First-principles data

- Zn4CaSe4Te (Imm2), shear strain of +4.5% between the [100] and [010] directions: DD-r2SCANH+SOC computed band gap 2.23 eV
- MnPt (Pm-3m): rSCAN (remark: not the ground state) computed band gap 0.00 eV [experiment: MnPt (P4/mmm): band gap = 0 eV (metallic, no gap)]
- Rb2NbO3F (I4mm): HSEsol computed band gap 2.92 eV
- HfNi4Ga (Cmmm): r2SCAN volume 12.9 Å^3/atom
- ZnFeLa2O6 (R-3), at 20 GPa: r2SCAN (remark: doubtful) volume 10.9 Å^3/atom
- FeCaSrBaS6 (F-43m): r2SCAN DOS near EF (about ±0.2 eV) 0.479 states/eV per atom, electron spin polarization in an energy window around EF -30.30 %, largest on-site spin moment 2.607 Bohr magnetons
- BaSb2O6 (P4/mmm): HSE06 (remark: doubtful) computed minimum direct energy gap 1.043 eV
- GaZr2C (R-3m): PBEsol intraband plasma frequency ωp (E ∥ c) 2.664 eV, orientationally averaged ρλ figure of merit 17.04 10⁻¹⁶ Ω m², product of resistivity and electron mean free path in the ab plane 13.30 10⁻¹⁶ Ω m², bulk resistivity × MFP, c direction 38.86 10⁻¹⁶ Ω m², total-energy difference E − E_R3m -17.48 meV atom⁻¹, Poisson's ratio (Voigt–Reuss–Hill average) 0.246
- Al4CaAs4Se (R3m): HSE06 volumetric mass density 3.519 g/cm^3, mean distance to the closest neighbouring atom 2.493 angstrom, a-axis lattice constant 4.071 angstrom, c lattice constant 51.93 angstrom, mean bond length between the Ca site and its 4 nearest neighbours 2.788 angstrom
- SbScSe2Te (Cm): r2SCAN+D3(BJ) enthalpy of formation -1.02 eV per atom
- TiAuZn2 (Fm-3m): WC enthalpy of formation -0.25 eV per atom
- Pd2RbCs3Se4 (C2): PBEsol transverse sound velocity vt of the polycrystalline aggregate 1.460 km s⁻¹, Debye temperature from elastic wave velocities 155.7 K
- Ga3InAu4Hf4 (P-43m): PBEsol me* 0.34 m0
- VBiSrBaO6 (R3): PBEsol (remark: doubtful: the cell is unstable against strain in DFT) elastic constant C11 157.0 GPa, elastic constant C12 81.00 GPa, elastic constant C13 44.42 GPa, elastic constant C33 98.29 GPa, elastic constant C44 -0.31 GPa
- V2CIn (P63/mmc): LAK DOS near EF (about ±0.2 eV) 0.629 states/eV per atom
- BiIr2Hf2Sb (P-4m2): PBEsol enthalpy of formation -0.74 eV per atom
- MnVK2F6 (Fm-3m): LDA me* 0.52 m0
- Ta3HfC4 (Pm-3m): r2SCAN DOS near EF (about ±0.2 eV) 0.271 states/eV per atom
- MgCo2P2 (I4/mmm): HSE06 DOS near EF (about ±0.2 eV) 0.318 states/eV per atom, Hill shear modulus 90.22 GPa, Young's modulus E in the Hill approximation 232.1 GPa, elastic constant C11 302.6 GPa, elastic constant C12 113.0 GPa, elastic constant C13 112.2 GPa
- CdSrAsI (R-3m), (0001) biaxial strain, ε = -1%: r2SCAN+D3(BJ) lowest Γ-point phonon frequency excluding acoustic modes (imaginary reported as negative) 29.10 1/cm
- LaZrN2 (R-3m), on the lattice of YZrN2: r2SCAN+D3(BJ)+SOC DOS near EF (about ±0.2 eV) 0.221 states/eV per atom, mean Fermi velocity ⟨vF⟩ 8.455 10⁵ m/s
- AuCa2 (Cmce), uniaxial [100] strain of +1%, laterally clamped: HSE06 (remark: without LO-TO splitting) highest-frequency Γ mode without LO–TO splitting 171 1/cm
- CsSrCO3F (P-6m2): HSEsol computed band gap 5.90 eV
- Ca4Pt (Pm-3m), on the lattice of Ca4Ni: r2SCAN lowest Γ-point phonon frequency excluding acoustic modes (imaginary reported as negative) 56.17 1/cm